Computed values

Formula & Symmetry & System & Functional & Remark & V/N [Å^3/atom] & expt. \\
\hline
cubic perovskite SrHfO$_{3}$ & - & under uniaxial strain of +0.8% in the [110] direction & optB88-vdW & - & 14 & - \\
rock-salt AgCl & Fm-3m & started as rocksalt & LDA & - & 19 & volume = 21.33 Å³/atom (diffraction) \\
indium gallium antimonide (InGa$_{6}$Sb$_{7}$) & No. 44 & - & MACE-MPA-0 (machine-learned potential) & - & 31 & - \\
Pb$_{4}$AsTe$_{2}$Br & No. 2 & C2/m-ordered & PBE & - & 34 & - \\
Pb$_{4}$SnS$_{2}$Te$_{3}$ & No. 12 & (001)-plane biaxial strain: -1% & PET-OMat-S (machine-learned potential) & - & 31 & - \\
magnesium zinc aluminum oxide (MgZnAl$_{4}$O$_{8}$) & No. 216 & (111)-plane biaxial strain: +1.5% & PBEsol & - & 10 & - \\
ZnSiN2 & P3m1 & at 3 GPa & LDA & - & 10 & - \\
YSc2InN4 & Pmm2 & - & PET-OMAD-S (machine-learned potential) & - & 12 & - \\
gold indium antimonide (AuIn$_{2}$Sb$_{2}$) & No. 41 & - & MACE-MPA-0 (machine-learned potential) & - & 26 & - \\
SnSiC$_{2}$ & No. 156 & under uniaxial strain of +1.5% in the [1$\bar{1}$00] direction & PBEsol & - & 13 & - \\
niobium aluminum boride (NbAlB$_{4}$) & No. 47 & (100)-plane biaxial strain: -1.2% & PET-MAD-S 1.6 (machine-learned potential) & - & 9 & - \\
bismuth telluride (Bi$_{2}$Te$_{3}$) & No. 166 & (0001)-plane biaxial strain: +1.6% & GFN1-xTB (tight binding) & - & 30 & unstrained Bi2Te3 (R-3m): volume = 33.87 Å³/atom (diffraction) \\
Ba2CrSi2O8 & P4bm & - & MACE-MPA-0 (machine-learned potential) & - & 15 & - \\
B2 PdIn & - & at 5 GPa & rSCAN & - & 17 & - \\
manganese tin arsenide (Mn$_{3}$SnAs) & No. 166 & - & MACE-MPA-0 (machine-learned potential) & not the ground state; doubtful: it relaxed to a cell whose proportions differ from the given one's by over 8% & 19 & - \\
Se$_{2}$S & No. 5 & (001)-plane biaxial strain: -1% & PBE+D3(BJ) & - & 24 & - \\